When PbAs2S2Te2 in R-3m is calculated with DFT (LDA), the computed E_g is 0.32 eV.
We ran DFT (PBEsol) on BaC2 in I4/mmm (on the lattice of CaC2) and found that its computed E_g is 0.00 eV.
When HfV4C2N3 in R3m (pressure: 8 GPa) is calculated with BLYP, the computed E_g is 0.00 eV.
We ran PBE0@PBE on ordered SnS1.5Se0.5 in P21/m (-2.25% biaxial strain in (001), no Poisson relaxation) and found that its computed E_g is 2.09 eV.
When Ca3ZrTi2O9 in P4/mmm is calculated with PBE0, the computed E_g is 3.75 eV.
When rutile TiO2 in P42/mnm (-1% biaxial strain in the (001) plane) is calculated with hybrid DFT (HSE06), the computed E_g is 3.41 eV. Measurements on unstrained TiO2 (rutile, P42/mnm) find a band gap of 3.0 eV.
We ran DFT (r2SCAN) on BaMnSb2 in I4/mmm (+1.5% uniaxial strain along [110]) and found that its computed E_g is 0.00 eV.
When KTiSSe in Pmm2 is calculated with DFT (LDA), the computed E_g is 0.00 eV.
When CdZn3O4 in P3m1 is calculated with DFT (PBE), the computed E_g is 0.28 eV. When CdZn3O4 (alloy, P63mc) is measured, the band gap is 2.46 eV (film, near-band-edge luminescence).
When ordered Cs0.75Rb1.25O in Cm (ordered Cm structure with 42% unlike-atom pairs) is calculated with RPBE, the computed E_g is 0.29 eV.
We ran revTPSS on ordered Ta0.5Nb0.5O2 in Cmmm and found that its computed E_g is 0.00 eV.
When ordered Hg0.25Zn0.75Se in P3m1 (cell parameters taken from HgZn3S4) is calculated with PBE0@PBE, the computed E_g is 2.30 eV.
When K3Cl2I in P-6m2 (at 4 GPa) is calculated with HSEsol, the computed E_g is 4.51 eV.
When C5Si in P3m1 (+0.75% biaxial strain in the (0001) plane) is calculated with GW (G0W0@PBE), the computed E_g is 2.27 eV.
When Mg2PBr in R3m (biaxial ε_∥ = -2%, (11-20) plane) is calculated with GW (G0W0@PBE), the computed E_g is 1.24 eV.
When La3Si2 in P4/mbm is calculated with DFT (LDA), the computed E_g is 0.00 eV.
When carbon in Fd-3m is calculated with hybrid DFT (HSE06), the computed E_g is 5.24 eV. In experiments on C (Fd-3m), the band gap is 5.5 eV (diamond, 300 K).
When Ta4WN5 in P-6m2 is calculated with DFT (PBE), the computed E_g is 0.00 eV.
When ordered Hf0.25Zr0.75O2 in P-42m is calculated with HSE06@PBE, the computed E_g is 6.15 eV.
We ran r²SCAN0 on ordered Hf0.5Zr0.5GeO4 in Pmmm and found that its computed E_g is 3.70 eV.
When Cs2LiInCl6 in P4/mmm (+1.2% [110] uniaxial strain) is calculated with HSE06@PBE, the computed E_g is 2.29 eV.
We ran HSEsol on ordered Zr0.75Ti0.25O2 in P4/mmm and found that its computed E_g is 2.90 eV.
When a sheet of NbSnSe4 is calculated with DFT (PBEsol), the computed E_g is 0.00 eV.
When BaO in P63/mmc is calculated with GW (G0W0@PBE), the computed E_g is 3.22 eV. Experimentally, BaO (Fm-3m) has a band gap of 3.8 eV.
When NiAuSn8 in C222 (cell parameters taken from PdAuSn8) is calculated with DFT (PBE), the computed E_g is 0.00 eV.
When B3Sb2As in Imm2 is calculated with HSE06+D3(BJ), the computed E_g is 1.30 eV.
We ran DFT (PBEsol) on CoNiGeSi in Pmc21 (-2% uniaxial strain along [001]) and found that its computed E_g is 0.00 eV.
When Mo2Ta2TiSe10 in P3m1 is calculated with vdW-DF-cx, the computed E_g is 0.00 eV.
We ran HSE06@PBE on cesium tin(IV) bromide in Fm-3m (cell parameters taken from Cs2SnI6) and found that its computed E_g is 2.80 eV.
We ran DFT (LDA) on Cu4PdNiSn2 in Pmm2 (biaxial ε_∥ = -2%, (001) plane) and found that its computed E_g is 0.00 eV.
When NaV2S4 in P2/m (cell parameters taken from NaCr2S4) is calculated with DFT (PBEsol), the computed E_g is 0.00 eV.
We ran DFT (LDA) on AlB5N6 in Cm (-3.6% biaxial strain in the (100) plane) and found that its computed E_g is 3.86 eV.